Calculated properties

rhombohedral Li4CaAs2 (R-3m, No. 166) was studied in r2SCAN+rVV10, where its formation energy equals -1.0 eV per atom. Within r2SCAN, tetragonal KLa2AlSe5 (I4/mcm, No. 140) is found to have a formation energy of -1.9 eV per atom. Within r2SCAN+rVV10, monoclinic Na3Cd14RhTe16 (C2, No. 5) is found to have a formation energy of -0.5 eV per atom. Within r2SCAN, tetragonal LaNiB (P4/nmm, No. 129) is found to have a formation energy of -0.4 eV per atom. Within r2SCAN, rhombohedral Zn5Al9 (R-3m, No. 166) is found to have a formation energy of 0.0 eV per atom. As measured, ZnSeO3 (phase not stated) has a formation enthalpy of -155.9 kcal/mol (298 K). Within r2SCAN+rVV10, orthorhombic ZnSeO3 (Pnma, No. 62) is found to have a formation energy of -1.2 eV per atom. orthorhombic Ti2Ir2PtZn (Cmmm, No. 65) was studied in r2SCAN, where its formation energy equals -0.8 eV per atom. Within r2SCAN, triclinic Sr7BeTa32O88 (P1, No. 1) is found to have a formation energy of -3.2 eV per atom. Ru9Zn7Sb8 (Fm-3m) was studied in r2SCAN, where its formation energy equals -0.2 eV per atom. Zr5CN4 (R-3m) was studied in r2SCAN, where its formation energy equals -1.8 eV per atom. Lu14ZrTe18 (P-1) was studied in r2SCAN+rVV10, where its formation energy equals -1.4 eV per atom. When OsO2 (P42/mnm) is measured, the formation enthalpy is -295.8 kJ/mol (298.15 K, solid-electrolyte emf with DSC heat capacity). Within r2SCAN, pyrite-type OsO2 is found to have a formation energy of -1.0 eV per atom. tetragonal Sn2Ta2O7 (I-42d, No. 122) was studied in HSE06, where its formation energy equals -2.2 eV per atom. Within r2SCAN, tetragonal La3Nb2N6 (I4/mmm, No. 139) (NSP calculation) is found to have a formation energy of -1.6 eV per atom. Within r2SCAN, monoclinic HfGe2O6 (C2/c, No. 15) is found to have a formation energy of -2.4 eV per atom. orthorhombic NiCo2AsTe2 (Cmcm, No. 63) was studied in r2SCAN, where its formation energy equals -0.1 eV per atom. Within HSE06, hexagonal ZnWN2 (P63/mmc, No. 194) is found to have a formation energy of -0.3 eV per atom. Within r2SCAN, tetragonal AcNiGe (I41md, No. 109) is found to have a formation energy of -0.7 eV per atom. Within r2SCAN, monoclinic WMo35N19 (Cm, No. 8) is found to have a formation energy of -0.4 eV per atom. cubic Be3Sb2 (Ia-3, No. 206) (NSP calculation) was studied in r2SCAN, where its formation energy equals 0.3 eV per atom. When GaAs (F-43m) is measured, the formation enthalpy is -17 kcal/mol (298 K). Within HSE06, GaAs (P42/mnm) is found to have a formation energy of -0.4 eV per atom. Within r2SCAN+rVV10, rhombohedral KCuIn2S4 (R3m, No. 160) is found to have a formation energy of -0.8 eV per atom. Within r2SCAN, rhombohedral LaHfN2 (R-3m, No. 166) is found to have a formation energy of -1.8 eV per atom. Within r2SCAN, Ti3AlGeSi4 (Cmc21) is found to have a formation energy of -0.5 eV per atom.